Simulation summary

Ca2AsI (R-3m) by PET-OMAD-S (machine-learned potential) => mean atomic volume 29.8 Å^3/atom; vs measured: volume = 31.10 Å³/atom (diffraction)
tetragonal Hf₄AlN₄ (I4/m) by r2SCAN => lowest zone-centre optic mode frequency (negative when imaginary) 107.2 cm^-1
monoclinic Pd₂Ba₂Si₃Ge₃ (C2) by PET-OMat-S (machine-learned potential) => mean atomic volume 21.2 Å^3/atom
rhombohedral Ga₂Tl₂S₃Se (R3m) by rVV10 => mean atomic volume 26.5 Å^3/atom
orthorhombic aluminium oxide (Al₂O₃) (Cmc2₁), +3% (001) biaxial strain, out-of-plane dimension fixed by PBEsol => energy relative to the unstrained structure 19.30 meV atom⁻¹, mean in-plane normal stress in the tension-positive convention 7.980 GPa
ScCoIr2B2 (Cccm), -1% biaxial strain in the (010) plane by r2SCAN => mean atomic volume 11.9 Å^3/atom
cubic PtIr (Pm3̄m) by r2SCAN (remark: without LO-TO splitting) => highest-frequency Γ mode without LO–TO splitting 136 cm^-1
Sn2SiGe2 (R3m), at 4 GPa by PBEsol (remark: without LO-TO splitting) => highest-frequency Γ mode without LO–TO splitting 377 cm^-1
cubic AlZn₃ (Pm3̄m) by r2SCAN => mean atomic volume 14.9 Å^3/atom
orthorhombic Sn₂Pd (Pnnm) by PET-MAD-S 1.6 (machine-learned potential) => B_0 79 GPa
cubic AuCa₂As (Fm3̄m) by PBEsol => B_0 58 GPa
Sn4TiS4Se6 (P3m1), +2.25% biaxial strain in the (0001) plane, other dimensions held by SevenNet-l3i5+D3(BJ) (machine-learned potential) => lowest zone-centre optic mode frequency (negative when imaginary) 11.97 cm^-1
tetragonal Ga₂CdNb (P4/mmm), at the lattice parameters of HfCdGa₂ by PET-OMat-S (machine-learned potential) => lowest zone-centre optic mode frequency (negative when imaginary) 79.03 cm^-1
rhombohedral Sc₂CS (R3m), +2% (0001) biaxial strain, out-of-plane dimension fixed by r2SCAN => energy relative to the unstrained structure 11.94 meV atom⁻¹, mean in-plane normal stress in the tension-positive convention 6.101 GPa
MoAg3 (Pmmm) by SG4 => calculated bandgap 0.00 eV
GaAl2N3 (P-3m1), at 4 GPa by PBEsol => calculated direct gap E_g,dir 4.097 eV; vs measured: GaAl2N3 (alloy, P63mc): band gap = 4.87 eV (film, optical transmittance and reflectance)
orthorhombic RhV (Cmcm) by r2SCAN => E_f -0.44 eV atom⁻¹
rhombohedral zinc germanium dinitride (ZnGeN₂) (R3̄m) by HLE17 => average electron effective mass 0.33 m_e
cubic ordered Sr₀.₇₅Ca₀.₂₅O (Pm3̄m), +1% strain applied along the [001] axis by PBEsol => mean atomic volume 16.3 Å^3/atom
orthorhombic AlLa₅ (Cmmm) by PET-OMat-S (machine-learned potential) => lowest zone-centre optic mode frequency (negative when imaginary) 42.17 cm^-1
Pd5Pt3Si4 (I-42m) by r2SCAN => density of states within about 0.4 eV of the Fermi energy 0.355 states/eV per atom, maximum phonon frequency at Γ (simulation cell) 397.5 cm^-1, excess enthalpy over a mechanical mixture of I4/mmm Pt₂Si and I4/mmm Pd₂Si -19.48 meV atom⁻¹
tetragonal Pt₂Ru₄MoTa (I4/mmm) by optPBE-vdW => E_f -0.30 eV atom⁻¹
hexagonal GdCsS₂ (P6₃/mmc) by PBEsol => maximum atom-resolved spin moment 6.892 μB
orthorhombic PtIrGeSi (Pmc2₁) by MACE-MPA-0 (machine-learned potential) => E_f -0.56 eV atom⁻¹